Calculated properties

Task: estimate the PBE result for the neutral germanium vacancy (V_Ge) (site 1 of 2) in monoclinic GeSi2N4 (Pm) (28-atom cell, from the pure elements) (remark: doubtful: it includes the strain energy of another functional's geometry).
Answer: formation energy 8.3 eV

Task: estimate the PBEsol result for the monoclinic HfZrNiP(010) surface (P2_1/m) (3.6 Å film) (remark: doubtful: it includes the strain energy of another functional's geometry).
Answer: surface energy 2.3 J/m2

Task: estimate the PBE0@PBE result for the (100) surface plane of tetragonal lithium carbodiimide (Li2CN2) (I4/mmm) (7.4 Å film).
Answer: computed band gap 5.3 eV

Task: estimate the rev-vdW-DF2 result for an ultrathin sheet of rhombohedral carbon (C) (R-3m) (5 layers) (remark: doubtful: the k-mesh, or the interpolation on it, may be too coarse).
Answer: cleavage energy 0.4 J/m2

Task: estimate the r2SCAN+rVV10 result for an ultrathin sheet of monoclinic TiSnS4 (Cm) (2 layers) (remark: doubtful).
Answer: ionization potential 6.6 eV

Q: What does LDA give for orthorhombic Y4Sc2In2SN7 (Imm2) (far pair) (remark: doubtful: it includes the strain energy of another functional's geometry)?
A: The interaction energy of the pair (negative for attraction) is 0.175 eV.

Q: What does PBE give for Mo substituting for Al in B2 AlRh (Pm-3m) (6.25% Mo)?
A: The lattice constant a is 3.016 Å, the mean distance from the doped site to its 8 nearest neighbours is 2.628 Å and the change in volume per atom is 1.364 %.

Task: estimate the PBEsol result for the (110) surface of rock-salt HfN (Fm-3m) (11.3 Å film) (remark: doubtful: it includes the strain energy of another functional's geometry).
Answer: surface energy 3.0 J/m2

When the (100) surface of Ga2O3 (C2/m) is measured, the electron affinity is 4 eV (single crystal, (100) face, photoemission spectroscopy).
Task: estimate the RPBE result for the β-gallium(III) oxide(100) surface (C2/m) (6.1 Å film).
Answer: electron affinity 4.8 eV

Task: estimate the r2SCAN+rVV10 result for a substitutional titanium impurity at the zirconium site (Ti_Zr) in trigonal ZrTa2C3 (P-3m1) (1 in 4).
Answer: density of states within about 0.4 eV of the Fermi level 0.293 states/eV per atom

Task: estimate the optB86b-vdW result for a (100) surface slab of PdNiInSb (about 7 Å thick (on the ordered crystal's own axes), with Ga for the outermost In).
Answer: work function 4.7 eV

Task: estimate the PBE+D3 result for a substitutional bismuth impurity at the tin site (Bi_Sn) in orthorhombic SnSiO4 (Cmmm) (1 in 8) (remark: doubtful).
Answer: net spin moment of the cell 0.036 μB and largest spin moment on one atom 0.007 μB

Q: What does PET-OMat-S (machine-learned potential) give for the neutral phosphorus vacancy (V_P) in tetragonal niobium phosphide (NbP) (I4_1md) (36-atom cell, Nb-rich)?
A: The formation energy is 2.0 eV.

Measurements on bulk ZnSiAs2 (chalcopyrite, I-42d) find a band gap of 1.7 eV (300 K, direct).
Task: estimate the PBE result for the (110) surface of chalcopyrite ZnSiAs2 (I-42d) (7.9 Å film).
Answer: computed band gap 0.6 eV

Task: estimate the PBE result for F substituting for O (next to 5 Li and 1 Mo) in Li6GeMoO8 (P2) (12.5% F).
Answer: net spin moment of the cell 1 μB

Task: estimate the PBEsol result for the trigonal GaAl2P3(11-20) surface (P3m1) (3.8 Å film).
Answer: electron affinity 3.7 eV

Task: estimate the PBE result for the monoclinic RbAuBr3(010) surface (C2/m) (11.2 Å film).
Answer: surface energy 0.1 J/m2

Q: What does PBE give for the neutral oxygen vacancy (V_O) in cubic SrHfMoO6 (F-43m) (36-atom cell)?
A: The mean outward shift of the defect site's first shell of neighbours is 0.141 Å and the largest shift of a host atom is 0.490 Å.

When bulk GeBi2Te4 (R-3m) is measured, the band gap is 0.18 eV.
Q: What does vdW-DF-C09 give for an ultrathin sheet of rhombohedral GeBi2Te4 (R3m) (1 layer)?
A: The computed smallest direct gap is 0.640 eV.

Q: What does rev-vdW-DF2 give for rhombohedral GeGaSbTe4 (R3m)?
A: The lattice constant a is 4.196 Å, the lattice constant c is 39.79 Å, the density is 6.359 g/cm³, the mean distance to the nearest neighbour is 2.922 Å and the mean spacing of the layers is 13.26 Å.

Task: estimate the PBE result for the (11-20) surface of PbSnSe2 (R-3m) (4.3 Å film).
Answer: ionization potential 4.7 eV

Task: estimate the PBEsol result for monoclinic SnSi3Ge2N8 (Pm).
Answer: energy of mixing from SnGe5N8 and SnSi5N8 in the Pm structure 10.47 meV/atom

Task: estimate the PBEsol result for the (010) surface of Co4SiGe3 (Cm) (3.6 Å film).
Answer: surface energy 1.9 J/m2

Q: What does PET-MAD-S 1.6 (machine-learned potential) give for the trigonal In3P2Sb(11-20) surface (P3m1) (4.3 Å film)?
A: The surface energy is 0.5 J/m2.

Q: What does PBEsol give for monoclinic MnFe2Ni3 (P2/m)?
A: The magnetic moment is 1.5 μB/atom.

Q: What does LAK give for the neutral germanium vacancy (V_Ge) (site 2 of 5) in triclinic SiGe (P1) (30-atom cell) (remark: doubtful: a label or description may not fit the structure that was computed)?
A: The net spin moment of the cell is 0.313 μB and the largest spin moment on one atom is 0.239 μB.

When PbSe (Fm-3m) is measured, the smallest direct gap is 0.29 eV (rocksalt, 300 K).
Q: What does HSEsol give for rock-salt PbSe (Fm-3m)?
A: The computed smallest direct gap is 0.641 eV.

Task: estimate the AM05 result for the (100) surface of HfTiO4 (P21) (4.9 Å film).
Answer: ionization potential 7.2 eV

Task: estimate the PBE result for the (110) surface of CoCu2 (Fm-3m) (9.8 Å film).
Answer: surface energy 1.1 J/m2

Task: estimate the r²SCAN result for a substitutional gallium impurity at the aluminum site (Ga_Al) in B20 PtAl (6.25% Ga) (remark: doubtful).
Answer: density of states within about 0.4 eV of the Fermi level 0.159 states/eV per atom

Task: estimate the PBE+D3 result for MgZnCl4 (C2/m).
Answer: volume 22 Å³/atom

Task: estimate the PBEsol result for the rhombohedral Zn5SeTe4(11-20) surface (R3m) (6.4 Å film).
Answer: computed band gap 1.5 eV